Formula & Symmetry & Method & Result & lab value \\
\hline
B9C2N9 & R3m & r2SCAN+rVV10 & calculated least direct gap 3.98 eV & - \\
cadmium titanate & Pnma & HSE06+D3 & calculated least direct gap 3.81 eV; density 6.49 g/cm³ & band gap 2.8 eV (powder, diffuse reflectance), density 6.5 g/cm³ (orthorhombic, 298 K) \\